Computed values

compound, symmetry, system, functional, calculated smallest valence-to-conduction band gap at the same k-point [eV], measured
MgCu2SiS4, I-42m, +2.25% biaxial strain in the (001) plane, DFT-LDA, 1.637, "unstrained MgCu2SiS4 (Pmn21): band gap = 3.2 eV (powder, UV/Vis/NIR diffuse reflectance)"
magnesium cadmium zinc oxide MgCd₂Zn₄O₇, "Cm, #8", -, DFT (r2SCAN), 1.399, -